Simulation summary

PET-OMAD-S (machine-learned potential) gives TiTaW2 (P-3m1) (uniaxial strain ε = +1% along [11-20]) a volume per atom of 16 Å³/atom. SevenNet-l3i5 (machine-learned potential) gives Sc2InGaO6 (P-3m1) a volume per atom of 13 Å³/atom. GGA-PBEsol predicts that InCu3O2 (R-3m) (at 7.5 GPa) has a volume per atom of 14 Å³/atom. r²SCAN predicts that ZrN (P63/mmc) has a volume per atom of 12 Å³/atom. Measurements on ZrN (Fm-3m) find a volume of 11.99 Å³/atom (diffraction). GGA-PBE predicts that CaC2-I (I4/mmm) has a volume per atom of 16 Å³/atom. In experiments on CaC2 (P-1), the volume is 16.32 Å³/atom (diffraction). DFT-LDA gives Ti2TaCu3 (P3m1) a volume per atom of 14 Å³/atom. PET-MAD-S 1.6 (machine-learned potential) predicts that Li2Ag (P6/mmm) has a volume per atom of 16 Å³/atom. GGA-PBEsol gives Cd2PdIn (F-43m) a volume per atom of 19 Å³/atom. GGA-PBE predicts that Mg6S5Se (P3m1) has a volume per atom of 24 Å³/atom. PBE+D3 predicts that wurtzite GaN (P63mc) has a volume per atom of 12 Å³/atom. When it is measured, the volume is 11.52 Å³/atom (diffraction). PET-OMAD-S (machine-learned potential) gives rutile TiO2 (P42/mnm) (uniaxial strain ε = +1.2% along [001]) a volume per atom of 10 Å³/atom. Experimentally, unstrained TiO2 (P42/mnm) has a volume of 10.39 Å³/atom (diffraction). GGA-PBEsol predicts that NiO (R-3m) has a volume per atom of 9 Å³/atom. Experimentally, NiO (Fm-3m) has a volume of 9.08 Å³/atom (diffraction). GGA-PBE predicts that YMnO3 (R-3c) has a volume per atom of 11 Å³/atom. When YMnO3 (P63cm) is measured, the volume is 12.49 Å³/atom (diffraction). GGA-PBE gives ordered Hf0.5Ti0.5O2 (Pmmn) (at 5 GPa) a volume per atom of 10 Å³/atom. rigid-ion Morse (force field) gives TiSi2O6 (C222) (ε_biax = +2% in the (001) plane) a volume per atom of 16 Å³/atom. PET-OMat-S (machine-learned potential) gives Ba2ZrTiO6 (P4/mmm) (at 8 GPa) a volume per atom of 14 Å³/atom. rigid-ion Morse (force field) gives ordered Sn0.5Si0.5O2 (Pmn21) a volume per atom of 10 Å³/atom. r²SCAN predicts that Cs2PbZnBr6 (Pmm2) (at 3 GPa) has a volume per atom of 33 Å³/atom. SevenNet-0 (machine-learned potential) gives NaCl-type SrTe (uniaxial strain ε = -2.4% along [001]) a volume per atom of 38 Å³/atom. GGA-PBE predicts that tetragonal PbTiO3 (P4mm) (remark: doubtful: it relaxed to a cell whose proportions differ from the given one's by over 8%) has a volume per atom of 14 Å³/atom. In experiments on it, the volume is 12.67 Å³/atom (158 K, diffraction). GGA-PBE gives C11b NbSi2 a volume per atom of 15 Å³/atom. In the lab, NbSi2 (P6222) shows a volume of 14.60 Å³/atom (diffraction). PET-OMAD-S+D3(BJ) (machine-learned potential) gives WSTe (Cm) a volume per atom of 20 Å³/atom. GGA-PBEsol gives ordered MnTe0.5Se0.5 (R-3m) a volume per atom of 20 Å³/atom. MACE-MPA-0 (machine-learned potential) predicts that BaPd2P2 (P4/mmm) has a volume per atom of 21 Å³/atom. GGA-PBE gives Cu2HgSiO4 (P-3m1) a volume per atom of 13 Å³/atom. GGA-PBE gives Mn3Sn (P63/mmc) (NSP calculation) a volume per atom of 13 Å³/atom. CHGNet 0.3.0 (machine-learned potential) gives ScIn2GaN4 (P3m1) (ε_biax = +2.4% in the (0001) plane) a volume per atom of 15 Å³/atom. PET-OMat-S (machine-learned potential) gives Pt5Rh3 (I4/mmm) a volume per atom of 15 Å³/atom. DFT-LDA predicts that ScTaO4 (P-4m2) (at 10 GPa) has a volume per atom of 10 Å³/atom. GGA-PBEsol gives ordered Mg0.5Cd0.5O (P4/mmm) a volume per atom of 12 Å³/atom. GGA-PBE gives ordered ZnS0.75Te0.25 (Cm) (at 4 GPa) a volume per atom of 21 Å³/atom. rigid-ion Morse (force field) predicts that Li2Al2SiGe3O12 (P1) has a volume per atom of 11 Å³/atom.